[SevenNet-0 (machine-learned potential)] Ga2ScAlO6 [R3] (remark: without LO-TO splitting): highest Γ-point phonon frequency = 659 1/cm
[r²SCAN] ordered Hg0.5Zn0.5Se [P3m1] (remark: without LO-TO splitting): highest Γ-point phonon frequency = 208 1/cm
[SevenNet-0 (machine-learned potential)] PtPdNi2 [I4/mmm] (remark: without LO-TO splitting): highest Γ-point phonon frequency = 224 1/cm
[PET-OMat-S (machine-learned potential)] ordered W0.5Mo1.5AgPt [Pmm2] (remark: without LO-TO splitting): highest Γ-point phonon frequency = 228 1/cm
[PET-OMat-S (machine-learned potential)] GaAl5N3As3 [P3m1] (remark: without LO-TO splitting): highest Γ-point phonon frequency = 647 1/cm
[LDA] SrHF [F-43m] (remark: without LO-TO splitting): highest Γ-point phonon frequency = 871 1/cm
[SevenNet-0 (machine-learned potential)] Hg2AsBr [R3m] (remark: without LO-TO splitting): highest Γ-point phonon frequency = 169 1/cm
[vdW-DF-C09] 1T-VS2 [P-3m1], on the lattice of TaS2 (remark: without LO-TO splitting): highest Γ-point phonon frequency = 367 1/cm [observed: unstrained VS2 (P-3m1): highest zone-centre phonon = 390 cm⁻¹ (powder, 5 K, far-infrared absorption in a CsI pellet)]
[PET-MAD-S 1.6 (machine-learned potential)] ordered Ga0.5Al0.5N [R3m] (remark: without LO-TO splitting): highest Γ-point phonon frequency = 720 1/cm
[PET-MAD-S 1.6 (machine-learned potential)] B2 RuSi (remark: without LO-TO splitting): highest Γ-point phonon frequency = 246 1/cm
[GGA-PBEsol] wurtzite GaSb [P6_3mc], +2% equibiaxial strain in (10-10) (remark: without LO-TO splitting): highest Γ-point phonon frequency = 216 1/cm [observed: unstrained GaSb (zinc blende, F-43m): highest zone-centre phonon = 225.6 cm⁻¹ (Raman scattering)]
[MACE-MPA-0 (machine-learned potential)] Nb2CSb [P6_3/mmc], same cell size and shape as Nb2CAs (remark: without LO-TO splitting): highest Γ-point phonon frequency = 637 1/cm
[SevenNet-0 (machine-learned potential)] VTaCN [P3m1] (remark: without LO-TO splitting): highest Γ-point phonon frequency = 596 1/cm
[GGA-PBE] ferroelectric LiTaO3 [R3c], -0.75% uniaxial strain along [11-20] (remark: without LO-TO splitting): highest Γ-point phonon frequency = 885 1/cm
[GGA-PBEsol] SiC3O8 [C2] (remark: without LO-TO splitting): highest Γ-point phonon frequency = 1231 1/cm
[EAM (force field)] hcp Au (remark: without LO-TO splitting): highest Γ-point phonon frequency = 114 1/cm
[GGA-PBE] HfO2 [P42/nmc], +0.75% biaxial strain in the (001) plane (remark: without LO-TO splitting): highest Γ-point phonon frequency = 646 1/cm [observed: unstrained HfO2 (P21/c): highest zone-centre phonon = 773 cm⁻¹ (Raman scattering)]
[GGA-PBE] HfS2, 2D form, uniaxially strained in-plane by +1.5%, normal to a shortest lattice vector (remark: without LO-TO splitting): highest Γ-point phonon frequency = 313 1/cm
[GGA-PBEsol] 2H-AlN, under uniaxial strain of +1% in the [0001] direction, other dimensions fixed (remark: without LO-TO splitting): highest Γ-point phonon frequency = 706 1/cm [observed: AlN (F-43m): highest zone-centre phonon = 646 cm⁻¹ (film, infrared spectroscopic ellipsometry)]
[PET-OMAD-S (machine-learned potential)] ordered PtGe0.25Si0.75 [Pm] (remark: without LO-TO splitting): highest Γ-point phonon frequency = 401 1/cm
[MACE-MPA-0 (machine-learned potential)] theta-Al2O3 [C2/m] (remark: without LO-TO splitting): highest Γ-point phonon frequency = 796 1/cm [observed: Al2O3 (corundum, R-3c): highest zone-centre phonon = 751 cm⁻¹ (ceramic, Raman backscattering)]
[MACE-MPA-0 (machine-learned potential)] PbHgSeTe [P3m1] (remark: without LO-TO splitting): highest Γ-point phonon frequency = 118 1/cm
[r²SCAN] ordered Sc0.5In0.5N [R-3m], under uniaxial strain of -4.5% in the [0001] direction, other dimensions fixed (remark: without LO-TO splitting): highest Γ-point phonon frequency = 632 1/cm
[CHGNet 0.3.0 (machine-learned potential)] La2RuAlO6 [P4/mmm] (remark: without LO-TO splitting): highest Γ-point phonon frequency = 729 1/cm